Simulation summary

Ho2O2Te (space group P-3m1) by LAK -> maximum local spin moment 3.813 Bohr magnetons
WV2MoO10, 2D sheet, biaxial in-plane strain ε = +1% by HSEsol -> maximum local spin moment 1.029 Bohr magnetons
PbGeMo2Te6 (space group R3), biaxially strained by +3% in the (0001) plane by HSE06 hybrid DFT -> maximum local spin moment 2.358 Bohr magnetons
FeNbO3F2 (space group Cmcm) by PBE+U -> maximum local spin moment 4.360 Bohr magnetons
Bi2Mn2Fe2O9 (space group P21/c) by PBE+U -> maximum local spin moment 4.190 Bohr magnetons
SrCa2CrBi3 (space group Cmce) by DFT (PBE) -> maximum local spin moment 3.270 Bohr magnetons
La2RuScO6 (space group P4/mmm) by DFT (PBE) (remark: doubtful) -> maximum local spin moment 0.508 Bohr magnetons
Cr2O3 (space group R-3c), +0.5% biaxial strain in the (0001) plane by DFT (PBEsol) -> maximum local spin moment 2.445 Bohr magnetons, ΔE vs. the undeformed cell 0.273 meV per atom, mean in-plane stress σ∥ (positive = tensile) 1.177 GPa [observed: unstrained Cr2O3 (R-3c): ordered moment = 2.8 μB (for Cr, 4.2 K)]
CrF2 (space group P21/c), uniaxial [100] strain of +2.25%, laterally clamped by DFT (PBE) -> maximum local spin moment 4.059 Bohr magnetons [observed: unstrained CrF2 (distorted rutile, P21/c): ordered moment = 4 μB (for Cr)]
EuNi2Ga (space group Pnma) by PBE+U -> maximum local spin moment 6.720 Bohr magnetons
CuMn2AsSe4 (space group Cm), biaxially strained by -2% in the (001) plane by DFT (PBEsol) -> maximum local spin moment 3.854 Bohr magnetons, ΔE vs. the undeformed cell 3.303 meV per atom, mean in-plane stress σ∥ (positive = tensile) -1.095 GPa
Cs2HfTiBr6 (space group P-3m1) by HSE06 hybrid DFT -> maximum local spin moment 1.576 Bohr magnetons
cubic CaMnO3 by LDA+U -> maximum local spin moment 2.875 Bohr magnetons [observed: CaMnO3 (Pnma): ordered moment = 2.6 μB (for Mn)]
Li4CoF7 (space group F-43m), biaxially strained by +1.5% in the (001) plane by DFT (PBE) (remark: doubtful) -> maximum local spin moment 3.133 Bohr magnetons
SrCaRu2O6 (space group P4/mmm), at 12 GPa by HSE03 (remark: doubtful) -> maximum local spin moment 1.082 Bohr magnetons
Ni3SO6 (space group R3) by HSE06 hybrid DFT (remark: not the ground state) -> maximum local spin moment 1.709 Bohr magnetons
ErS2 (space group P4/nmm) by DFT (PBEsol) -> maximum local spin moment 2.646 Bohr magnetons
La4Ni3O10 (space group I4/mmm) by revPBE (remark: doubtful) -> maximum local spin moment 0.310 Bohr magnetons
Zn2V3O8 (space group P31c) by r2SCAN meta-GGA -> maximum local spin moment 1.010 Bohr magnetons
RbFeMo2O8 (space group P-3m1) by PBE+U -> maximum local spin moment 4.350 Bohr magnetons [observed: RbFeMo2O8 (P-3): ordered moment = 3.9 μB (for Fe)]
ZrNiGe (space group F-43m), in the unit cell of TiNiGe by DFT (PBEsol) -> maximum local spin moment 0.000 Bohr magnetons
LiMnF3 (space group Pccn) by DFT (PBE) -> maximum local spin moment 4.583 Bohr magnetons
NiV2O3F6 (space group Cc) by PBE+U -> maximum local spin moment 1.830 Bohr magnetons
PbNiCl4 (space group C2/m), -4.5% biaxial strain in the (100) plane, other dimensions held by DFT (PBE) -> maximum local spin moment 1.454 Bohr magnetons
AgCuCoSn (space group F-43m), at 5 GPa by r2SCAN meta-GGA (remark: doubtful) -> maximum local spin moment 1.573 Bohr magnetons
CrNbS2O10 (space group P4), +3% uniaxial strain along [100] by DFT (PBEsol) -> maximum local spin moment 2.509 Bohr magnetons, ΔE vs. the undeformed cell 6.521 meV per atom, σ_uniaxial (tensile > 0) 6.452 GPa
ScBi2FeO6 (space group R3), +1% biaxial strain in the (0001) plane, other dimensions held by DFT (PBEsol) -> maximum local spin moment 3.939 Bohr magnetons, ΔE vs. the undeformed cell 2.319 meV per atom, mean in-plane stress σ∥ (positive = tensile) 3.224 GPa
LiFeSbO4 (space group Imma) by r2SCAN meta-GGA -> maximum local spin moment 3.730 Bohr magnetons
GdYN2 (space group P-6m2), at 15 GPa by DFT (PBE) -> maximum local spin moment 6.983 Bohr magnetons
NiO (space group R-3m) by revPBE -> maximum local spin moment 1.342 Bohr magnetons [observed: ordered moment = 1.94 μB (for Ni, 2 K, neutron powder diffraction)]
MnSnO3 (space group R3c), -2% biaxial strain in the (0001) plane by DFT (PBEsol) (remark: doubtful: differences from other cells or methods may come from unequal k-meshes, smearings or other settings) -> maximum local spin moment 3.850 Bohr magnetons
KCo2Nb3O10 (space group P4/mmm) by PBE+U -> maximum local spin moment 2.740 Bohr magnetons